compound	symmetry	theory	result	experimental value
ferroelectric lithium tantalate	-	r²SCAN	unit-cell parameter a 5.137 Å; c lattice constant 13.80 Å; mass density 7.453 g cm⁻³; mean nearest-neighbour distance 1.936 Å	a = 5.159, c = 13.745 Å (powder XRD), density = 7.451 g/cm³ (trigonal, 293 K)
orthorhombic tridymite (silicon dioxide)	C222₁	GGA-PBEsol	unit-cell parameter a 4.984 Å; b lattice parameter 8.836 Å; c lattice constant 8.319 Å; mass density 2.179 g cm⁻³; mean nearest-neighbour distance 1.615 Å; shortest Si–X distance (X in the first shell) 1.610 Å	a = 5.034, b = 8.755, c = 8.212 Å (diffraction, on the paper's own axes), density = 2.26 g/cm³ (α-tridymite)